Simulation summary

According to HSE06, Fe2Pt3Pd7 (space group C2/m) has a calculated bandgap of 0.0 eV.

At the rVV10 level, Cu₂Te₃ (space group R3̄m) shows a calculated bandgap of 0.0 eV.

According to HSE06, In₃Ga₄P₆As (space group Cm) has a calculated bandgap of 1.8 eV.

Experimentally, SrS (Fm-3m) has a band gap of 4.1 eV. According to HSE06, CsCl-type strontium sulphide has a calculated bandgap of 2.7 eV.

According to r²SCAN, Bi₂AlS₄I (space group C2/m) has a calculated bandgap of 1.8 eV.

According to HSE03, KVN2 (space group Fd-3m) has a calculated bandgap of 1.1 eV.

At the HSE06 level, TaV5Nb (space group P-1) shows a calculated bandgap of 0.0 eV.

At the HSE06 level, Cs₂ZrBr₅Cl (space group I4mm) shows a calculated bandgap of 4.0 eV.

According to HSE06, Zr₂GeC MAX phase (+0.75% isotropic strain within the (0001) plane) has a calculated bandgap of 0.0 eV.

At the HSE06 level, Ti4Ir2Si3Ge (space group Cm) shows a calculated bandgap of 0.0 eV.

At the GW (G₀W₀@r²SCAN) level, GaBP₂ (space group P3m1) shows a calculated bandgap of 1.0 eV.

According to HSE06, In2Al4PSb5 (space group Cm) (-3.6% biaxial strain in the (001) plane) has a calculated bandgap of 1.0 eV.

Experiment gives GaS (phase not stated) a band gap of 2.5 eV (indirect, bulk). According to LDA, gallium(II) sulfide (space group P6₃/mmc) (NiAs-type input structure) has a calculated bandgap of 0.0 eV.

According to PBEsol0, AuAgCl₆ (space group P312) (+2.25% isotropic strain within the (0001) plane) (remark: doubtful) has a calculated bandgap of 1.8 eV.

At the PBEsol level, FePt3B4 (space group Pmm2) (on the lattice of FeNi3B4) shows a calculated bandgap of 0.0 eV.

According to r²SCAN, PtHgF₆ (space group R3̄) (lattice parameters set to NiHgF₆ values) has a calculated bandgap of 2.5 eV.

At the PBEsol level, MgPd₄Ag₄ (space group I4/mmm) (-1.5% isotropic strain within the (110) plane) shows a calculated bandgap of 0.0 eV.

At the PBEsol level, Ba5Hf4Te13 (space group I4/mmm) shows a calculated bandgap of 0.0 eV.

According to PBEsol, Pb₃Cd₂Se₅ (space group R3̄m) has a calculated bandgap of 0.3 eV.

According to vdW-DF-cx, SnZnTe₂ (space group P6₃mc) has a calculated bandgap of 0.3 eV.

At the PBEsol level, TaCo (space group P4/nmm) (lattice parameters set to TaRh values) shows a calculated bandgap of 0.0 eV.

According to LDA, C51H33Cl3O4S4 (space group P1) (at 2 GPa) has a calculated bandgap of 2.3 eV.

At the HSEsol level, Lu₂ScO₂ (space group I4/mmm) shows a calculated bandgap of 0.0 eV.

At the rMS-RPBEl level, Sc₆MgZnO₂ (space group Fm3̄m) (+1.6% isotropic strain within the (110) plane) shows a calculated bandgap of 0.0 eV.

At the SCAN0 level, barium hexafluoronickelate(IV) (space group R3̄m) shows a calculated bandgap of 4.9 eV.

At the HISS+SOC level, BiAsS₃ (space group R3m) (lattice parameters set to BiAsSe₃ values) shows a calculated bandgap of 1.1 eV.

According to DD-RSH-CAM, C₄H₃F₂N (space group Pbca) (at 1 gigapascals) has a calculated bandgap of 6.6 eV.

At the HSE12s level, YbNiIn₂ (space group Cmcm) shows a calculated bandgap of 0.0 eV.

According to HSE06, CuSbS (space group Pmn2₁) has a calculated bandgap of 0.0 eV.

At the DD-r²SCANH level, Ag₇Zr₆F₃₁ (space group R3̄) (+1% [112̄0] uniaxial strain) shows a calculated bandgap of 6.8 eV.

According to HSE06+D3, C₆H₈N₂O₂ (space group P2₁/c) (-2% isotropic strain within the (010) plane) has a calculated bandgap of 3.2 eV.

At the HSE06 level, SrMg2Nb2O8 (space group R3m) shows a calculated bandgap of 5.2 eV.